Simulation summary

Task: estimate the MACE-MPA-0 (machine-learned potential) result for rhombohedral AgInSeTe (R3m, rhombohedral).
Answer: G$_H$ 9.23 GPa, E$_{VRH}$ 25.75 GPa, elastic stiffness constant C$_{11}$ 58.38 GPa, elastic stiffness constant C$_{12}$ 39.92 GPa, elastic stiffness constant C$_{13}$ 29.18 GPa and elastic stiffness constant C$_{33}$ 54.17 GPa

Q: What does r2SCAN give for Ir₂MoRu₄W (Amm2, No. 38) (constrained to the WMoIr₂Co₄ lattice)?
A: The DOS near E$_F$ (about ±0.2 eV) is 0.532 states/eV per atom.

Q: What does r2SCAN give for C11b MoGe$_2$ (-1.5% uniaxial strain along [100])?
A: The DOS near E$_F$ (about ±0.2 eV) is 0.175 states/eV per atom, the mean carrier speed at the Fermi energy is 4.181 10⁵ m/s, the ΔE vs. the undeformed cell is 3.457 meV atom⁻¹ and the σ$_{uniaxial}$ (tensile > 0) is -4.552 GPa.

Task: estimate the MS1 result for monoclinic Hf$_2$CrSi$_2$ (C2/m, monoclinic) (spins alternating (010) planes).
Answer: DOS near E$_F$ (about ±0.4 eV) 0.544 states/eV per atom and maximum site-projected spin moment 2.098 Bohr magnetons

Q: What does SevenNet-0 (machine-learned potential) give for orthorhombic Zr$_2$PdSi$_2$ (Immm, orthorhombic)?
A: The lowest ω$_{opt}$(Γ) (< 0 if imaginary) is 97.54 cm^-1.

Q: What does rVV10 give for triclinic C$_{24}$H$_{12}$Cl$_4$N$_4$O$_2$S$_8$ (P$\bar{1}$, triclinic) (at 1 GPa)?
A: The cell volume per atom is 12 Å³/atom.
Experiment gives C24H12Cl4N4O2S8 (P-1) at ambient pressure a volume of 13.26 Å³/atom (293 K, diffraction).

Q: What does WC give for orthorhombic Sr$_2$Ca$_2$SiGe (Imma, orthorhombic)?
A: The electron effective mass is 0.32 mₑ.

Task: estimate the PBEsol result for tetragonal HfVAg (P4/nmm, tetragonal) (remark: without LO-TO splitting).
Answer: top zone-centre optical mode 285 cm^-1

Task: estimate the LDA result for tetragonal TiGeO$_4$ (I$\bar{4}$, tetragonal).
Answer: enthalpy of formation -2.6 eV/atom

Task: estimate the optB88-vdW result for tetragonal CIN (P4/nmm, tetragonal).
Answer: electron effective mass 1.40 mₑ

Q: What does r2SCAN give for cubic Y$_3$PbC (Pm$\bar{3}$m, cubic) (+0.8% biaxial strain in the (110) plane)?
A: The cell volume per atom is 24 Å³/atom.

Task: estimate the HISS result for Pt2NiAgCo8 (P2/m) (+1% uniaxial strain along [010]).
Answer: DOS near E$_F$ (about ±0.4 eV) 0.251 states/eV per atom, spin polarization near the Fermi level -33.76 % and maximum site-projected spin moment 2.437 Bohr magnetons

Q: What does rev-vdW-DF2 give for SnPb3O6 (R3) (remark: doubtful: two programs disagree under rev-vdW-DF2)?
A: The orientationally averaged effective hole mass (harmonic average) is 1.230 mₑ.

Task: estimate the rSCAN result for LaLuAsBi (R3m).
Answer: DOS near E$_F$ (about ±0.2 eV) 0.132 states/eV per atom

Task: estimate the rev-vdW-DF2 result for monoclinic MoSn$_2$S$_4$Se$_2$ (C2/m, monoclinic) (+1% biaxial strain in the (001) plane).
Answer: DOS near E$_F$ (about ±0.2 eV) 0.480 states/eV per atom, spin polarization near the Fermi level 29.17 %, maximum site-projected spin moment 0.611 Bohr magnetons, ΔE vs. the undeformed cell 1.650 meV atom⁻¹ and average of the two in-plane principal stresses (tension taken as positive) 1.157 GPa

Q: What does PET-OMat-S (machine-learned potential) give for rhombohedral BaSrRhSn (R3m, rhombohedral) (remark: without LO-TO splitting)?
A: The top zone-centre optical mode is 180 cm^-1.

Task: estimate the PBEsol result for rhombohedral CaCoPt$_2$Ga$_4$ (R$\bar{3}$m, rhombohedral).
Answer: computed band-gap energy 0.0 eV

Q: What does r2SCAN give for corundum-type V$_2$O$_3$?
A: The cell volume per atom is 10 Å³/atom.
When it is measured, the volume is 9.91 Å³/atom (diffraction).

Task: estimate the PBEsol result for orthorhombic Ge$_5$Si$_4$C (Imm2, orthorhombic).
Answer: enthalpy of formation 0.2 eV/atom

Q: What does r2SCAN give for monoclinic Pd$_5$PtSn$_8$ (P2/m, monoclinic) (+1.2% shear strain between [001] and [010])?
A: The mean NN distance is 2.714 angstrom, the shortest Sn–neighbor distance in the first coordination shell is 2.674 angstrom and the maximum first-shell bond length around tin is 3.067 angstrom.

Q: What does PBEsol give for monoclinic PbGe$_3$Si$_{14}$C$_2$ (Pm, monoclinic) (+2% biaxial strain in the (100) plane)?
A: The cell volume per atom is 20 Å³/atom.

Q: What does r²SCAN+D3(BJ) give for trigonal In$_6$TeSe$_2$S$_3$ (P3m1, trigonal)?
A: The electron effective mass is 0.14 mₑ.

Task: estimate the r2SCAN result for Ga5AlAs2Sb4 (C2).
Answer: orientationally averaged effective hole mass (harmonic average) 0.102 mₑ

Task: estimate the TPSSh result for Cs2KRhF6 (Fm-3m).
Answer: computed band-gap energy 3.8 eV

Task: estimate the RPA@r²SCAN result for tetragonal MgSnF$_6$ (P4/mmm, tetragonal) (P4/mmm order with 67% unlike pairs).
Answer: total energy with respect to the Fm$\bar{3}$m-ordered phase 85.01 meV atom⁻¹

Q: What does AM05 give for monoclinic GaAlN$_2$ (Cm, monoclinic) (+1.5% biaxial strain in the (100) plane, other dimensions held)?
A: The orientationally averaged effective hole mass (harmonic average) is 0.538 mₑ.

Task: estimate the PET-OMat-S (machine-learned potential) result for rhombohedral Ca$_2$ReRh$_3$ (R$\bar{3}$m, rhombohedral).
Answer: enthalpy of formation -0.3 eV/atom

Task: estimate the LDA result for Co2FeSi (Fm-3m) (+3% uniaxial strain along [111]).
Answer: cell volume per atom 11 Å³/atom

Task: estimate the MACE-MPA-0 (machine-learned potential) result for tetragonal SnGe$_3$SSe$_3$ (I4mm, tetragonal).
Answer: enthalpy of formation -0.2 eV/atom

Task: estimate the PBEsol+D3(BJ) result for monoclinic AlBPSb (Pm, monoclinic).
Answer: reflectivity R(λ = 589 nm) 39.45 %, refractive index at a wavelength of 589 nm 4.308, Im(ñ) at 589 nm 0.532, refractive index at a wavelength of 193 nm 1.172 and Im(ñ) at 193 nm 2.681

Task: estimate the TM result for strontium niobium selenide (SrNbSe₃) (Pm-3m, cubic).
Answer: cell volume per atom 26 Å³/atom

Q: What does r2SCAN give for monoclinic Pb$_3$Sn$_2$CdS$_6$ (C2/m, monoclinic)?
A: The enthalpy of formation is -0.6 eV/atom.